Simulation summary

According to PET-MAD-S 1.6 (machine-learned potential), MgZnO2 (P-3m1) (-2.4% uniaxial strain along [11-20]) has a lowest zone-center optical phonon frequency (negative if imaginary) of 83.24 cm-1. At the r2SCAN meta-GGA level, BaCaPd4As4 (No. 139) shows a lattice parameter along the a axis of 6.097 Å, a lattice constant c of 11.12 Å, a density of 7.254 g/cc and an average nearest-neighbor distance of 2.719 Å. At the PET-OMAD-S (machine-learned potential) level, PbGe7 (No. 156) shows a Hill shear modulus of 28.49 GPa, a VRH-averaged elastic modulus E of 72.80 GPa, a second-order elastic constant C11 of 93.31 GPa, a second-order elastic constant C12 of 37.96 GPa, a second-order elastic constant C13 of 28.77 GPa and a second-order elastic constant C33 of 114.2 GPa. According to PET-OMat-S (machine-learned potential), Ti2PtAg (P4/mmm) has a second-order elastic constant C44 of 74.14 GPa, a νH of 0.321, a polycrystalline longitudinal elastic wave velocity vl of 4.533 km/s, a transverse wave speed cT in a polycrystalline solid of 2.328 km/s and a Debye temperature derived from elastic moduli of 305.6 K. According to DFT (PBEsol), LiBO2 (I-42d) (-1.5% uniaxial strain along [001]) (remark: without LO-TO splitting) has a highest phonon wavenumber at q = 0 (without LO–TO splitting) of 961 cm-1. At the PBE0@PBE level, a 2D sheet of Pt3TeS2Se3 (-2% biaxial strain in its plane) shows an E_vac − E_VBM of 6.2 eV. At the GW (G0W0@PBEsol) level, CdCl2 (R-3m) shows a theoretical smallest valence-to-conduction band gap at the same k-point of 5.455 eV. Experiment gives it a band gap of 6.4 eV (single crystal, near-normal-incidence reflectance). At the GFN1-xTB (tight binding) level, brookite TiO2 (-1.5% biaxial strain in the (001) plane) shows a V/N of 9 Å3/atom. Experiment gives unstrained TiO2 (Pbca) a volume of 10.72 Å³/atom (diffraction). At the DFT (PBEsol) level, CoPtCu (No. 156) shows an average DOS within approximately ±0.2 eV of the Fermi level of 0.932 states/eV per atom, a spin polarization near the Fermi level of -62.94 % and a highest spin moment of any atom of 1.743 μ_B. According to DFT-LDA, Mg2ZrGeO6 (No. 25) (remark: doubtful) has a harmonic mean of the directional hole effective masses of 1.436 m₀. According to PBE+D3(BJ), In3SbSe3Te3 (No. 6) (on the lattice of Bi3SbSe3Te3) has a lowest zone-center optical phonon frequency (negative if imaginary) of 19.30 cm-1. At the DFT-LDA level, face-centered cubic Rh shows a V/N of 13 Å3/atom. In experiments on it, the volume is 13.75 Å³/atom (diffraction).